First-principles data

[r2SCAN] strontium magnesium nickel fluoride (SrMg2NiF8) [P2/m, No. 10], spins 120° spiral: net moment = 0.00 μB per atom
[r2SCAN-L] A15 V3Sn [Pm-3n] (remark: doubtful: the average over energy may be far from the value at the Fermi level itself, and can even change the other way): density of states within about 0.2 eV of the Fermi level = 1.538 states/eV per atom
[r2SCAN] Zr-Fe-Bi compound Zr6FeBi2 [P-62m, No. 189]: lattice constant a = 7.926 Å, lattice constant c = 3.653 Å, density = 8.533 g/cm³, mean distance to the nearest neighbour = 2.854 Å [experiment: a = 7.863, c = 3.717 Å (hexagonal Zr6CoAl2-type, 300 K, powder XRD)]
[PET-OMat-S (machine-learned potential)] magnesium zinc mercury telluride (MgZn2Hg2Te5) [Cm, No. 8]: bulk modulus = 36 GPa
[MACE-MPA-0 (machine-learned potential)] Hf-Ga compound Hf5Ga4 [P63/mcm, No. 193], on the lattice of Hf5Al4: bulk modulus = 99 GPa
[PBEsol+DMFT] Ti2Fe2RhNiAl2 [P-4m2]: largest lasting moment of a d shell in the paramagnet = 0.276 μB, largest instantaneous moment of a d shell = 1.677 μB, mass enhancement of the quasiparticles = 1.433
[MACE-MPA-0 (machine-learned potential)] Ca3Sc2O7 [I4/mmm] (remark: without LO-TO splitting): top optical phonon = 620 cm⁻¹
[MACE-MPA-0 (machine-learned potential)] magnesium molybdenum fluoride (MgMoF6) [Fm-3m, No. 225]: longitudinal speed of sound in a polycrystal = 5.962 km/s, transverse speed of sound in a polycrystal = 3.109 km/s, elastic Debye temperature = 408.8 K
[r2SCAN] Hf2MnSe4 [C2/m]: energy of formation = -1.31 eV per atom
[N12-SX] bismuth indium sulfide (BiInS3) [Cmc21, No. 36]: theoretical smallest direct gap = 2.566 eV, median energy of the optical transitions = 5.114 eV [experiment: BiInS3 (Pnma): band gap = 1.3 eV (film, 500 nm, optical absorption)]
[PET-MAD-S 1.6 (machine-learned potential)] As1 Nb9 O25 [P4/n, No. 85], -3% uniaxial strain along [110]: energy relative to the unstrained cell = 7.568 meV/atom, uniaxial stress, positive in tension = -5.789 GPa
[HSE06] I2 Pb3 S1 Se1 [Cm, No. 8]: volume = 37.0 Å³ per atom
[r2SCAN] cadmium mercury titanium selenide (CdHgTiSe4) [I-4, No. 82]: median energy of the optical transitions = 3.557 eV
[AM05] omega-titanium, +1.2% shear strain between [11-20] and [1-100]: density of states within about 0.2 eV of the Fermi level = 1.003 states/eV per atom, mean Fermi velocity = 2.172 10⁵ m/s
[r2SCAN] NbRu3O8 [C2/m]: density of states within about 0.4 eV of the Fermi level = 0.655 states/eV per atom
[MACE-MPA-0 (machine-learned potential)] sodium silver indium chloride (NaAg2InCl6) [R3, No. 146]: bulk modulus = 26 GPa
[LDA] cesium lithium zinc telluride (CsLiZnTe2) [I-4m2, No. 119]: theoretical smallest direct gap = 1.449 eV
[vdW-DF2] PdSe (palladium monoselenide) [P63mc, No. 186]: theoretical band gap = 0.00 eV [experiment: PdSe (P42/m): band gap = 0.2 eV (thermal gap)]
[optB88-vdW] Mg4Zn2STe5 [P3m1] (remark: doubtful: it includes the strain energy of another functional's geometry): energy of formation = -0.71 eV per atom
[HSE06] SrAg3Al2 [P6/mmm], +1.5% uniaxial strain along [0001]: theoretical band gap = 0.00 eV
[HISS] GeSe2 (germanium(IV) selenide) [I-42d, No. 122], -1.5% biaxial strain in the (110) plane: theoretical smallest direct gap = 3.223 eV [experiment: unstrained GeSe2 (P21/c): band gap = 2.5 eV (crystalline)]
[PBEsol] strontium bismuth titanium oxide (SrBi2TiO6) [R3, No. 146], at 3 GPa: hole mass (harmonic mean over directions) = 2.348 m_e
[r2SCAN] palladium silver antimonide (Pd2AgSb) [P4/mmm, No. 123] (remark: without LO-TO splitting): top optical phonon = 173 cm⁻¹
[HSE06] Ti-Ni-Rh compound Ti4NiRh [P4/mmm, No. 123] (remark: doubtful: the average over energy may be far from the value at the Fermi level itself, and can even change the other way): density of states within about 0.2 eV of the Fermi level = 0.434 states/eV per atom
[PBEsol] Ca-Cd-Sn compound Ca4CdSn2 [R-3m, No. 166], at 4 GPa: density of states within about 0.2 eV of the Fermi level = 0.269 states/eV per atom
[PBEsol] alpha-divanadium pentoxide [Pmmn, No. 59], +3% shear strain between [001] and [010]: mean electron mass = 2.69 electron masses
[HSE06+D3(BJ)] bismuth sulfide (Bi3S4) [R-3m, No. 166], -1.6% biaxial strain in the (0001) plane: volume = 24.6 Å³ per atom
[PET-OMat-S (machine-learned potential)] Fe7Ge [I4/mmm]: lowest optical phonon at the zone centre (negative if imaginary) = 109.7 cm⁻¹
[PBEsol] vanadium cobalt antimonide (V4Co5Sb5) [I-4, No. 82], +2% biaxial strain in the (100) plane, other dimensions held (remark: doubtful): mean electron mass = 1.10 electron masses
[TPSS] Pb2SnS2Te [P-3m1] (remark: doubtful: it includes the strain energy of another functional's geometry): energy of formation = -0.46 eV per atom
[r2SCAN] Sc2CoSn [P4/mmm] (remark: doubtful: it relaxed to a cell whose proportions differ from the given one's by over 8%): density of states within about 0.2 eV of the Fermi level = 0.327 states/eV per atom, mean Fermi velocity = 5.144 10⁵ m/s, spin polarisation near the Fermi level = 32.39 %, largest spin moment on one atom = 1.714 μB, orbital moment of the most magnetic element = 0.049 μB
[GLLB-SC] lead magnesium selenide (Pb2MgSe3) [Immm, No. 71]: mean electron mass = 0.23 electron masses